Calculated properties

* Nb₂ScZn (No. 123): HISS calculated band gap 0.00 eV
* NTaZr₃ (No. 221): SG4 volume 17.7 Å³/atom
* CuInMgTe₃ (No. 8): r²SCAN electron effective mass m* 0.12 mₑ
* ZnN (F-43m): BEEF-vdW average DOS within approximately ±0.4 eV of the Fermi level 0.791 states/eV per atom
* C₂TiV₂ (No. 71): GAM average DOS within approximately ±0.2 eV of the Fermi level 0.425 states/eV per atom, free-carrier plasma energy averaged over all directions 3.617 eV, product of resistivity and electron mean free path, averaged over directions 14.48 10⁻¹⁶ Ω m²
* HfN₂Ta (No. 164): PET-OMAD-S (machine-learned potential) volume 11.2 Å³/atom
* Hf2TiSe6 (P-3m1): MS2 calculated band gap 0.27 eV
* beta-gold monoselenide (No. 12), +1.5% uniaxial deformation along [001], cell otherwise fixed: HISS+SOC (remark: doubtful) calculated band gap 0.47 eV; vs experiment: unstrained AuSe (α, C2/m): band gap = 0.6 eV (bulk)
* Ag₂S₃SeSnZn (No. 8): r²SCAN electron effective mass m* 0.12 mₑ
* LaN₂Ti (No. 166): PBEsol product of resistivity and electron mean free path, averaged over directions 11.98 10⁻¹⁶ Ω m², basal-plane resistivity scaling figure of merit (ρ0λ) 12.20 10⁻¹⁶ Ω m², c-axis resistivity scaling figure of merit (ρ0λ) 11.58 10⁻¹⁶ Ω m², νH 0.247, polycrystalline longitudinal elastic wave velocity vl 7.049 km/s, aggregate shear-wave velocity VS 4.085 km/s
* GaO₆ScZn₃ (No. 160): PBE0 volume 11.5 Å³/atom
* Hg₃Pt₂Sr (No. 191): SevenNet-l3i5 (machine-learned potential) (remark: without LO-TO splitting) top zone-centre optical mode 160 cm^-1
* chromium diboride (CrB₂) (No. 194): HSE06 enthalpy of formation -0.08 eV/atom; vs experiment: CrB2 (P6/mmm): formation enthalpy = -130 kJ/mol (298 K)
* F (Fmmm), at 2 GPa: rVV10 (remark: doubtful: two programs disagree under rVV10) calculated band gap 1.70 eV
* ordered In₀.₇₅Ga₀.₂₅Sb (No. 25): PET-MAD-S 1.6 (machine-learned potential) ΘD (elastic) 206.8 K
* ferroelectric orthorhombic hafnium oxide, [100] axis strained uniaxially by +1%: r²SCAN (remark: without LO-TO splitting) top zone-centre optical mode 740 cm^-1; vs experiment: unstrained HfO2 (monoclinic, P21/c): highest zone-centre phonon = 774 cm⁻¹ (highest Raman-active mode, Raman spectroscopy)
* TiPtAu (P4/nmm): MACE-MPA-0 (machine-learned potential) single-crystal elastic constant C44 77.00 GPa, νH 0.340
* BaSc₂Se₅Zn (No. 140): PBEsol polycrystalline shear modulus in the Voigt-Reuss-Hill approximation 27.13 GPa, Hill-averaged Young's modulus 71.30 GPa, single-crystal elastic constant C11 87.79 GPa, single-crystal elastic constant C12 57.10 GPa, single-crystal elastic constant C13 38.89 GPa, single-crystal elastic constant C33 132.6 GPa
* Pb3CdTe4 (Pmmm): AM05 enthalpy of formation -0.33 eV/atom
* strontium titanate (SrTiO₃) (No. 74): r²SCAN maximum zone-centre vibrational frequency of the computational cell 835.6 cm^-1
* Al₃BN₃P (No. 156), using the Ga₃BN₃P cell parameters: PBEsol+D3(BJ)-ATM calculated band gap 1.14 eV
* VW (Fd-3m): r²SCAN (remark: without LO-TO splitting) top zone-centre optical mode 293 cm^-1
* 4H-tin disulfide, sheared by +1.5% between the [11̄00] and [112̄0] axes: rVV10 (remark: without LO-TO splitting) top zone-centre optical mode 330 cm^-1; vs experiment: unstrained SnS2 (P-3m1): highest zone-centre phonon = 339 cm⁻¹ (single crystal, room-temperature far-infrared reflectivity)
* CuNaS (No. 194): vdW-DF-cx electron effective mass m* 0.14 mₑ